Simulation summary

| Formula | Space group | Case | experiment | Method | Remark | Result |
|---|---|---|---|---|---|---|
| Ir3Rh | Pm-3m | - | - | r2SCAN | - | lattice constant a 3.832 Å; density 20.05 g/cm³; mean distance to the nearest neighbour 2.710 Å; shortest distance between two atoms 2.710 Å |
| intermetallic Fe2Ir9Ni | P4/mmm | Mn_Ni defect, 1 in 4 | - | PBEsol | doubtful | lattice constant a 3.763 Å; lattice constant c 11.28 Å; mean distance from the doped site to its 12 nearest neighbours 2.653 Å; change in volume per atom 1.096 % |
| intermetallic TiCo2Al3 | P4/mmm | Ge_Al defect (8-fold site), 1 in 12 | - | r2SCAN | - | lattice constant a 2.798 Å; lattice constant c 9.841 Å; mean distance from the doped site to its 8 nearest neighbours 2.425 Å; change in volume per atom 0.216 % |
| TlBr | P63/mmc | - | - | r2SCAN | - | lattice constant a 4.546 Å; lattice constant c 8.288 Å |
| TeO3 | R-3c | - | a = 4.908, c = 13.061 Å (diffraction), density = 5.07 g/cm³ | r2SCAN | - | lattice constant a 4.936 Å; lattice constant c 13.06 Å; density 6.349 g/cm³; mean distance to the nearest neighbour 1.914 Å; mean distance from Te to its 6 nearest neighbours 1.914 Å |
| titanium iridium silicide (TiIrSi) | Pnma | Co_Ti defect, 1 in 8 | - | r2SCAN | - | lattice constant a 6.225 Å; lattice constant b 3.851 Å; lattice constant c 7.176 Å; mean distance from the doped site to its 11 nearest neighbours 2.788 Å; change in volume per atom -0.823 % |
| intermetallic Nb2V3Rh | P63/mmc | - | - | r2SCAN | - | lattice constant a 5.009 Å; lattice constant c 8.350 Å |
| W3NbS3Se5 | Pm | P_S defect (site 2 of 3), 1 in 6 | - | r²SCAN+rVV10 | - | lattice constant a 5.719 Å; lattice constant b 3.306 Å; lattice constant c 12.70 Å; mean distance from the doped site to its 3 nearest neighbours 2.421 Å; change in volume per atom -0.317 % |
| intermetallic BaAu3Bi3 | P63/m | - | - | r2SCAN | - | lattice constant a 9.738 Å; lattice constant c 4.884 Å |
| chalcopyrite GaCuSe2 | - | Hg_Ga defect, 1 in 8 | - | r2SCAN | - | lattice constant a 5.610 Å; lattice constant c 11.26 Å; mean distance from the doped site to its 4 nearest neighbours 2.624 Å; change in volume per atom 1.464 % |
| rhombohedral BiAlO3 | R3c | P substituting for Al, 7.14% P | - | r2SCAN | - | lattice constant a 5.373 Å; lattice constant c 13.39 Å; mean distance from the doped site to its 6 nearest neighbours 1.731 Å; change in volume per atom 0.215 % |
| Cu3Au-type Ir3Ta | - | Cd_Ta defect, 1 in 8 | - | r2SCAN | - | lattice constant a 3.903 Å; mean distance from the doped site to its 12 nearest neighbours 2.805 Å; change in volume per atom 0.383 % |
| silver gold telluride (AgAuTe) | C2/m | S_Te defect, 12.5% S | - | PBEsol | - | lattice constant a 7.505 Å; lattice constant b 6.639 Å; lattice constant c 5.575 Å; mean distance from the doped site to its 4 nearest neighbours 2.489 Å; change in volume per atom -1.643 % |
| NbZrGe2Sb2 | P4mm | - | - | r2SCAN | - | lattice constant a 3.773 Å; lattice constant c 8.483 Å |
| δ-SnAu | - | - | a = 4.328 Å (NiAs type) | r2SCAN | - | lattice constant a 4.357 Å; lattice constant c 5.595 Å |
| Na2MnSnSe4 | I-4 | - | - | r2SCAN | - | lattice constant a 6.768 Å; lattice constant c 10.19 Å |